| crystal | space group | system | functional | remark | result | measured |
|---|---|---|---|---|---|---|
| Al₆P₃AsSb₂ | #156 | - | PET-MAD-S 1.6 (machine-learned potential) | - | bulk modulus 68 GPa | - |
| Pd₅Sn | #12 | +1.5% biaxial strain in the (010) plane | HSE12s | - | calculated band gap 0.00 eV | - |
| BaAg₂Te₂ | #139 | - | TM | - | volume 28.1 Å³ per atom | - |
| VCrB₄ | #47 | - | LDA | - | magnetic moment 0.00 μB per atom | - |
| AlN | P42/mnm | -1.5% uniaxial strain along [110] | LDA | - | calculated band gap 3.94 eV | unstrained AlN (hexagonal): band gap 6.2 eV (300 K, direct) |
| RbLaS2 | R3m | - | PBEsol | - | volume 29.9 Å³ per atom | RbLaS2 (R-3m): volume 30.54 Å³/atom (293 K, diffraction) |
| YAlO3 | Pnma | at 6 GPa | r²SCAN | without LO-TO splitting | highest zone-center phonon 769 cm⁻¹ | - |
| NaCl-type magnesium selenide | - | +1.8% shear strain between [110] and [001] | G0W0+BSE | - | refractive index at 589 nm with excitons 2.689 | unstrained MgSe (rock salt, Fm-3m): refractive index 2.44 (at 589 nm) |